We ran PBE on Nb3Sn [Pm-3m] (-1% biaxial strain in the (111) plane) and found that its calculated band gap is 0.00 eV. In experiments on unstrained Nb3Sn (A15, Pm-3n), the band gap is 0 eV (a metal, no gap).

When cubic Be2Ge [Fm-3m] is calculated with PBE+D3(BJ), the calculated band gap is 0.00 eV.

When diamond cubic elemental silicon [Fd-3m] is calculated with GW (G0W0@PBE), the calculated band gap is 1.09 eV. Experimentally, it has a band gap of 1.12 eV (298 K).

We ran GW (G0W0@PBE) on cubic zirconium oxide and found that its calculated band gap is 4.67 eV. Experiment gives it a band gap of 5.8 eV (cubic fluorite, indirect).

We ran HSE06@PBE on monoclinic PtSn2S3Se3 [Cm] ((001)-plane biaxial strain: +2.4%, cell clamped out of plane) and found that its calculated band gap is 1.56 eV.

We ran HSE06 on cubic potassium cadmium trifluoride [Pm-3m] (in the KZnF3 lattice) and found that its calculated band gap is 5.07 eV.

When tetragonal NbTaTiC3 [I4mm] is calculated with MS2, the calculated band gap is 0.00 eV.

When rhombohedral AlRuTi5C3 [R3m] (uniaxial strain ∥ [0001]: +2%) is calculated with LDA, the calculated band gap is 0.00 eV.

We ran PBEsol on orthorhombic SnInO3Br [Pmmm] ((001)-plane biaxial strain: +2.4%, cell clamped out of plane) and found that its calculated band gap is 0.00 eV.

When tetragonal TiZrSn2O6 [P4/mmm] is calculated with PW91, the calculated band gap is 1.18 eV.

We ran AM05 on monoclinic Si2GeN4 [P21/m] and found that its calculated band gap is 3.49 eV.

When trigonal ordered Cd0.75Zn0.25S [P3m1] (+2.4% equibiaxial strain in (0001)) is calculated with LDA, the calculated band gap is 1.14 eV.

When monoclinic MoW2Si6 [C2/m] (+0.5% equibiaxial strain in (010)) is calculated with rev-vdW-DF2, the calculated band gap is 0.00 eV.

When Mo7Rh [Amm2] is calculated with PBEsol, the calculated band gap is 0.00 eV.

When trigonal ScGe2SbTe5 [P3m1] (-1% equibiaxial strain in (0001)) is calculated with LDA, the calculated band gap is 0.36 eV.

We ran HSE06@PBE on monoclinic BiSbSeTe2 [Pm] (strained +4.5% in shear between [010] and [100]) (remark: doubtful: the gap is so narrow that the bands may be crossed or inverted) and found that its calculated band gap is 0.02 eV.

When orthorhombic ordered Ge0.75Si0.25O2 [Cmmm] (+2% equibiaxial strain in (001)) is calculated with HSE06@PBE, the calculated band gap is 3.94 eV.

When trigonal AlBNP [P3m1] is calculated with GW (G0W0@PBE), the calculated band gap is 2.12 eV.

We ran PBE on HfWO5 [Pmn21] (at 2.5 GPa) and found that its calculated band gap is 0.90 eV.

When a 2D form of InSbTe3 (in-plane ε_xx = ε_yy = +0.8%) is calculated with PBE, the calculated band gap is 0.33 eV.

When orthorhombic GaAl3Sb2As2 [Fmm2] ((001)-plane biaxial strain: +1.6%, cell clamped out of plane) is calculated with HSE06@PBE, the calculated band gap is 0.98 eV.

When rhombohedral LaCsNF [R3m] is calculated with HSE06@PBE, the calculated band gap is 2.49 eV.

When SnSiO4 [Cmmm] is calculated with HSE06@PBE, the calculated band gap is 3.69 eV.

We ran SCAN on rhombohedral TiVCN [R3m] and found that its calculated band gap is 0.00 eV.

When trigonal Al3P2As [P3m1] (strained +6.75% in shear between [1-100] and [11-20]) is calculated with PBE0, the calculated band gap is 2.27 eV.

We ran r2SCAN+rVV10 on Ge3Bi2Te6 [R3m] (-0.5% biaxial strain in the (0001) plane) and found that its calculated band gap is 0.00 eV. Experiment gives unstrained Ge3Bi2Te6 (R-3m) a band gap of 0.24 eV (0 K, intrinsic conductivity against temperature).

We ran AM05 on orthorhombic Al4CoIr [Cmmm] and found that its calculated band gap is 0.00 eV.

When GeC [Pm] (+1% uniaxial strain along [100]) is calculated with optB88-vdW, the calculated band gap is 0.00 eV.

When trigonal Zn5MgSTe5 [P3m1] (in the CdZn5STe5 lattice) is calculated with rev-vdW-DF2, the calculated band gap is 0.54 eV.

We ran GW (G0W0@PBE) on h-boron nitride [P63/mmc] (+1.5% equibiaxial strain in (0001)) and found that its calculated band gap is 4.75 eV. Measurements on unstrained BN (hexagonal, P63/mmc) find a band gap of 6.0 eV (direct).

We ran GW (G0W0@LDA) on galena (lead sulphide) and found that its calculated band gap is 0.87 eV. When it is measured, the band gap is 0.42 eV (NaCl type).

We ran HSE06@PBE on tetragonal Sn2LaKO6 [P4/mmm] (pressurized to 5 GPa) and found that its calculated band gap is 3.14 eV.